Q: What does MACE-MPA-0 (machine-learned potential) give for Y5Ge4 in C2/m, #12?
A: The cell volume per atom is 24.0 A^3/atom.
In the lab, Y5Ge4 (Pnma) shows a volume of 24.04 Å³/atom (298 K, diffraction).

Task: estimate the r2SCAN+rVV10 result for germanium(IV) oxide (GeO2) in Pna2_1, #33.
Answer: cell volume per atom 14.7 A^3/atom
As measured, GeO2 (P42/mnm) has a volume of 9.26 Å³/atom (diffraction).